## Co2IrRh (space group R-3m)
DFT-PBEsol results
a-axis lattice constant: 2.620 Å
lattice constant c: 25.00 Å
D_calc: 13.84 g/cm³
mean distance to the closest neighbouring atom: 2.572 Å
shortest Rh–neighbor distance in the first coordination shell: 2.570 Å
maximum distance from Rh to its first-shell neighbors: 2.620 Å

## AuGa3 (space group Amm2)
DFT-PBEsol results
ΔEf: -0.07 eV per atom

## P4Sn3 (space group P6_3/m)
DFT-PBE results
remark: without LO-TO splitting
highest-frequency Γ mode without LO–TO splitting: 357 cm⁻¹

## niobium phosphide (space group I4_1md), -1% biaxial strain in the (001) plane
DFT-PBE results
E(ε) − E(0): 3.977 meV atom⁻¹
mean in-plane stress (negative in compression): -3.810 GPa

## Al2C2Nb3Ti (space group P3m1), +1.2% biaxial strain in the (0001) plane
DFT-PBEsol results
density of states within about 0.2 eV of the Fermi energy: 0.408 states/eV per atom
mean in-plane stress (negative in compression): 3.849 GPa

## Mo7N8Nb (space group P3m1)
WC results
density of states within about 0.4 eV of the Fermi energy: 0.442 states/eV per atom

## BaCs2I6Sn (space group P4/m), +0.5% biaxial strain in the (001) plane
PET-MAD-S 1.6 (machine-learned potential) results
cell volume per atom: 52.1 A^3/atom

## hexagonal boron nitride, -3% biaxial strain in the (0001) plane, other dimensions held
HSE06@PBE results
computed band gap Eg: 5.09 eV
experimental value: unstrained BN (hexagonal, P63/mmc): band gap 6.4 eV (approximate)

## GeSiW (space group Cmmm), -1.2% biaxial strain in the (001) plane
DFT-PBE results
a-axis lattice constant: 4.598 Å
b-axis length: 7.978 Å
lattice constant c: 4.668 Å
D_calc: 11.04 g/cm³
mean distance to the closest neighbouring atom: 2.628 Å
shortest Si–neighbor distance in the first coordination shell: 2.583 Å

## MoSSe, 2D sheet
DFT-PBE results
remark: doubtful
ionization potential: 5.25 eV

## Au2BiEu5 (space group I4/mcm)
PBE+U results
ΔEf: -0.72 eV per atom

## Ge2IrNi3Si2 (space group Pm), +3% biaxial strain in the (001) plane
r²SCAN+rVV10 results
density of states within about 0.2 eV of the Fermi energy: 0.300 states/eV per atom

## B2CoFe (space group P2_1/m), +1.5% uniaxial strain along [010], other dimensions held
DFT-PBE results
density of states within about 0.2 eV of the Fermi energy: 0.658 states/eV per atom
spin polarization around the Fermi energy: -67.85 %
highest spin moment of any atom: 1.108 μ_B
E(ε) − E(0): 2.414 meV atom⁻¹
uniaxial stress (+ tensile, − compressive): 6.549 GPa

## GeSi (space group R-3m)
DFT-HSE06 results
computed band gap Eg: 1.05 eV
experimental value: Si0.5Ge0.5 (alloy, amorphous): optical gap 1.43 eV (film, hydrogenated a-Si,Ge:H, about 50 at.% Ge, magnetron sputtered, Tauc plot)

## L12 AuCu3
DFT-PBE results
remark: doubtful
average electron speed at the Fermi level: 8.377 10⁵ m/s

## copper
DFT-PBEsol results
density of states within about 0.2 eV of the Fermi energy: 0.298 states/eV per atom
average electron speed at the Fermi level: 10.87 10⁵ m/s
Hill-averaged shear modulus GH: 61.57 GPa
VRH Young's modulus: 164.8 GPa
C11: 212.0 GPa
C12: 149.1 GPa
experimental value: shear modulus 47 GPa (298 K), Young's modulus 130 GPa (soft), C11 168 GPa (fcc, single crystal, 298 K), C12 121.4 GPa (single crystal, 300 K)

## B7CCrV (space group Pm), +2.25% biaxial strain in the (001) plane, other dimensions held
DFT-r2SCAN results
density of states within about 0.2 eV of the Fermi energy: 0.132 states/eV per atom

## AsB2N (space group R3m)
rSCAN results
remark: doubtful: it includes the strain energy of another functional's geometry
ΔEf: 0.08 eV per atom

## MoHfCN (space group P4/mmm)
DFT-PBEsol results
ΔEf: -0.75 eV per atom

## antimony selenide, 2D sheet, on the lattice of Sb2S3
PBE0@PBE results
electron affinity χ: 3.50 eV

## CdMgSe2Te2Zn2 (space group Cmm2)
SevenNet-0+D3(BJ) (machine-learned potential) results
ΔEf: -0.62 eV per atom

## Co9NbTa2 (space group P4/mmm)
MACE-MPA-0 (machine-learned potential) results
min. optical phonon freq. at Γ (imag. as negative): 91.81 cm⁻¹

## BaCd2Sb2 (space group P-3m1)
WC results
computed band gap Eg: 0.00 eV

## GePd2Si (space group C222)
LAK results
computed band gap Eg: 0.00 eV